Computed values

With LDA, we obtain for ordered Mg₀.₅Cd₀.₂₅Hg₀.₂₅S₀.₅Se₀.₅ in Pmm2, no. 25 (ε_biax = +3% in the (010) plane) a strain energy per atom of 11.75 meV per atom and a mean in-plane stress σ_∥ (positive = tensile) of 2.608 GPa.
With PET-OMat-S (machine-learned potential), we obtain for Cd₅HgS₆ in P31m, no. 157 a cell volume per atom of 26.3 Å3/atom.
With PET-OMAD-S (machine-learned potential), we obtain for K₂AuBr₂Cl₂ in Cmmm, no. 65 (remark: without LO-TO splitting) a highest phonon wavenumber at q = 0 (without LO–TO splitting) of 273 1/cm.
Calculations on CoV2O6 in C2/m with rMS-RPBEl yield a maximum local spin moment of 2.539 Bohr magnetons. In experiments on it, the ordered moment is 4.77 μB (for Co, 4 K, neutron powder diffraction).
Calculations on CuInSn in P42/mmc with PBEsol yield a density of electronic states g(E) within roughly 0.4 eV on either side of the Fermi level of 0.337 states/eV per atom.
Calculations on NaZnSH in R-3m (on the lattice of NaZnSeH) with rev-vdW-DF2 yield a calculated minimum direct band gap of 1.845 eV.
With TASK, we obtain for MgLu₂GeO₆ in R3, no. 146 (ε_biax = +1.2% in the (0001) plane) a calculated minimum direct band gap of 6.064 eV.
Calculations on CdTlF₆ in R3̄, no. 148 with r²SCAN+SOC yield a density of electronic states g(E) within roughly 0.2 eV on either side of the Fermi level of 0.439 states/eV per atom.